Simulation summary

vdW-DF3-opt1 run on Ti4PtAg (space group P4/mmm) finished: volume = 16.3 Å³ per atom
PBEsol run on W2Mo (space group Cmmm) finished: volume = 15.6 Å³ per atom
SevenNet-l3i5 (machine-learned potential) run on CaZrGeO5 (space group P-1, no. 2) finished: volume = 13.8 Å³ per atom
LDA run on CaMgTl2I6 (space group Pm, no. 6) finished: volume = 36.0 Å³ per atom
HSE06 run on Cd3Be2S4Te (space group R3m, no. 160) finished: volume = 22.5 Å³ per atom
HSE12s run on Au2AgIn (space group P4/mmm) finished: volume = 18.9 Å³ per atom
PET-OMAD-S (machine-learned potential) run on MgCdPbZnSe4 (space group I-4), +1% uniaxial strain along [110] finished: volume = 28.3 Å³ per atom
HSE06 run on InZn5 (space group P4/mmm, no. 123) finished: volume = 17.2 Å³ per atom
HSE06 run on Cd3Pd3Zn2 (space group Immm, no. 71) finished: volume = 16.6 Å³ per atom
HSE06 run on Rb2N3I (space group P4/mbm, no. 127) finished: volume = 27.4 Å³ per atom
r2SCAN+SOC run on CaAuGe (space group P63/mmc) finished: volume = 22.2 Å³ per atom [measured: CaAuGe (Pnma): volume 20.76 Å³/atom (diffraction)]
r2SCAN+D3(BJ)+SOC run on Al2B2As3P (space group Pm, no. 6) finished: volume = 17.1 Å³ per atom